First-principles data

Task: estimate the r2SCAN result for CrNi2Ir (P42/mmc).
Answer: maximum magnetic moment on an individual atom 2.42 μ_B, μ_0M_s 0.00 T, magnitude of the spin polarisation P at the Fermi energy 0.00 % and min(E_non-FM) − E_FM -7 meV per magnetic atom

Task: estimate the r2SCAN+U+rVV10 result for Zn2CoF6 (Pbcn) (remark: the magnetic order is undecided).
Answer: maximum magnetic moment on an individual atom 2.64 μ_B, μ_0M_s 0.34 T and min(E_non-FM) − E_FM 0.0 meV per magnetic atom

Q: What does r2SCAN+rVV10 give for Pb2TiVO6 (I4mm)?
A: The maximum magnetic moment on an individual atom is 0.68 μ_B, the μ_0M_s is 0.00 T and the min(E_non-FM) − E_FM is -13 meV per magnetic atom.

Task: estimate the r2SCAN result for Mn3BC (Cmcm).
Answer: maximum magnetic moment on an individual atom 2.56 μ_B, μ_0M_s 1.79 T, magnitude of the spin polarisation P at the Fermi energy 28 % and min(E_non-FM) − E_FM 38 meV per magnetic atom

Q: What does r2SCAN give for Fe3Ga2 (I4/mmm)?
A: The maximum magnetic moment on an individual atom is 2.73 μ_B, the μ_0M_s is 1.38 T, the magnitude of the spin polarisation P at the Fermi energy is 45 % and the min(E_non-FM) − E_FM is 18 meV per magnetic atom.

Q: What does r2SCAN give for KNaTi2Te4 (P-3m1) (remark: the magnetic order is undecided)?
A: The maximum magnetic moment on an individual atom is 0.92 μ_B, the μ_0M_s is 0.10 T and the min(E_non-FM) − E_FM is 0.0 meV per magnetic atom.

Task: estimate the r2SCAN result for La12Fe6Sn (Im-3).
Answer: maximum magnetic moment on an individual atom 2.34 μ_B, μ_0M_s 0.00 T, magnitude of the spin polarisation P at the Fermi energy 0.00 % and min(E_non-FM) − E_FM -22 meV per magnetic atom

Task: estimate the r2SCAN result for Ta3Mn3C (P4/mmm).
Answer: maximum magnetic moment on an individual atom 3.63 μ_B, μ_0M_s 0.36 T, magnitude of the spin polarisation P at the Fermi energy 5 % and min(E_non-FM) − E_FM -131 meV per magnetic atom

Experimentally, MnGe (B20, P213) has an ordered moment of 1.81 μB (for Mn, neutron powder diffraction). Experimentally, MnGe (cubic B20 (FeSi type), P213) has a saturation moment per atom of 1 μB (ceramic, high-field magnetisation).
Task: estimate the r2SCAN result for manganese monogermanide (P63/mmc).
Answer: maximum magnetic moment on an individual atom 3.31 μ_B, μ_0M_s 1.10 T, magnitude of the spin polarisation P at the Fermi energy 25 % and min(E_non-FM) − E_FM 26 meV per magnetic atom

Q: What does r2SCAN give for Nb3CrGaN (P213)?
A: The maximum magnetic moment on an individual atom is 2.94 μ_B, the μ_0M_s is 0.00 T, the magnitude of the spin polarisation P at the Fermi energy is 0.00 % and the min(E_non-FM) − E_FM is -51 meV per magnetic atom.

Task: estimate the r2SCAN result for cobaltous sulfide (P42/mnm).
Answer: maximum magnetic moment on an individual atom 2.12 μ_B, μ_0M_s 0.00 T and min(E_non-FM) − E_FM -202 meV per magnetic atom

Q: What does r2SCAN+U give for SrV2O5 (P212121)?
A: The maximum magnetic moment on an individual atom is 1.44 μ_B, the μ_0M_s is 0.23 T and the min(E_non-FM) − E_FM is 2 meV per magnetic atom.

Task: estimate the r2SCAN result for ZrTi2Nb (P-3m1) (remark: the magnetic order is undecided).
Answer: maximum magnetic moment on an individual atom 0.64 μ_B, μ_0M_s 0.00 T and magnitude of the spin polarisation P at the Fermi energy 0.00 %

Task: estimate the r2SCAN result for Pt3C (P-1).
Answer: maximum magnetic moment on an individual atom 0.22 μ_B, μ_0M_s 0.10 T and magnitude of the spin polarisation P at the Fermi energy 9 %

Q: What does r2SCAN+rVV10 give for Bi2IrVTe6 (C2/m)?
A: The maximum magnetic moment on an individual atom is 2.27 μ_B, the μ_0M_s is 0.00 T, the magnitude of the spin polarisation P at the Fermi energy is 0.00 % and the min(E_non-FM) − E_FM is -37 meV per magnetic atom.

Q: What does r2SCAN+U give for Ni6V2O11 (P-3)?
A: The maximum magnetic moment on an individual atom is 1.66 μ_B, the μ_0M_s is 0.00 T and the min(E_non-FM) − E_FM is -56 meV per magnetic atom.